DFT results

With PBEsol, we obtain for neutral antisite In on the Cu sublattice (In_Cu) (site 2 of 2) in copper indium gallium selenide Cu3In2GaSe6 in P-4m2 (24 atoms per supercell) (remark: doubtful) a net spin moment of the cell of 0.152 μB and a largest spin moment on one atom of 0.036 μB.
Calculations on a (11-20)-oriented Ga2AlAs2Sb surface in P3m1 (8.3 Å thin film) with HSE06+D3(BJ) yield an ionization potential of 5.32 eV.
With r2SCAN, we obtain for cubic perovskite BaNbO3 in Pm-3m a Poisson's ratio (Hill average) of 0.277, a longitudinal speed of sound in a polycrystal of 6.849 km/s, a transverse speed of sound in a polycrystal of 3.803 km/s and an elastic Debye temperature of 525.9 K.
Experimentally, GaTe0.5Se0.5 (alloy, monoclinic, C2/m) has a band gap of 1.8 eV (nanostructure, photoluminescence). With HSE06@PBE, we obtain for a freestanding sheet of Ga2TeSe in P3m1 (3 layers thick) a calculated band gap of 1.35 eV.